First-principles data

We ran HSE03 on theta-TaN (P-6m2) (biaxial ε_∥ = -3.6%, (10-10) plane) and found that its V/N is 10.1 Å³ per atom. In the lab, unstrained TaN (P-6m2) shows a volume of 10.78 Å³/atom (diffraction).
When SnLa2BaO6 (R-3) is calculated with evGW0@r²SCAN, the calculated E_g is 5.42 eV.
We ran r2SCAN on ordered SnS0.4Se0.2Te0.4 (I4mm) (remark: doubtful) and found that its absorption edge at α = 10 μm⁻¹ is 0.557 eV.
When Au2AgSn6 (C2/m) is calculated with LDA, the DOS near E_F (about ±0.2 eV) is 0.423 states/eV per atom.
When AgOsTaO6 (P312) (biaxial ε_∥ = -2%, (0001) plane) is calculated with LDA, the DOS near E_F (about ±0.2 eV) is 0.589 states/eV per atom, the near-E_F spin polarization is 6.38 % and the max. atomic spin moment m_s is 0.766 μ_B.
We ran LC-ωPBE on MgSiO3 post-perovskite (Cmcm) (P = 1.5 GPa) and found that its calculated minimum vertical band gap is 13.27 eV and its median photon energy of the optical transitions is 22.15 eV. Experiment gives MgSiO3 (enstatite, Pbca) at ambient pressure a band gap of 8.8 eV (300 K, normal-incidence specular reflectance).
We ran PBEsol+D3 on ZnCu2GeS4 (Aem2) (remark: doubtful) and found that its m_h* (harmonic average over directions) is 0.614 m_0.
When RuO2 (P42/mnm) (biaxial ε_∥ = -2%, (001) plane) is calculated with PBEsol, the DOS near E_F (about ±0.2 eV) is 0.556 states/eV per atom, the strain energy per atom is 11.97 meV/atom and the average in-plane stress (tensile positive) is -9.319 GPa.
When YScO3 (Pnma) (+1% uniaxial strain along [100]) is calculated with HSE06, the calculated E_g is 6.25 eV. Experiment gives YScO3 (phase not stated) a band gap of 5.8 eV (film, co-sputtered on Ge).
When Al3In4AgBa2 (P-4m2) is calculated with LDA, the V/N is 24.9 Å³ per atom.
We ran PBEsol on Ga2Zn4La (Cmmm) (P = 20 GPa) and found that its V/N is 14.9 Å³ per atom.
When Ag2POF5 (Imm2) is calculated with DD-PBE0, the calculated minimum vertical band gap is 6.404 eV.